Calculated properties

Q: What does PBEsol give for trigonal KZnLuH6 (potassium zinc lutetium hydride) (P3m1)?
A: The mean atomic volume is 9.9 Å³ per atom.

Q: What does SevenNet-0 (machine-learned potential) give for trigonal ZrTiMo4N6 (zirconium titanium molybdenum nitride) (P-3m1)?
A: The enthalpy of formation is -0.77 eV per atom.

Q: What does LDA give for monoclinic TaMoC2 (tantalum molybdenum carbide) (C2/m) (remark: doubtful: it includes the strain energy of another functional's geometry)?
A: The enthalpy of formation is -0.30 eV per atom.

Q: What does PET-MAD-S 1.6 (machine-learned potential) give for HfRh3 (Pm-3m) (at 4 GPa)?
A: The mean atomic volume is 14.7 Å³ per atom.
When HfRh3 (Pm-3m) at ambient pressure is measured, the volume is 14.96 Å³/atom (diffraction).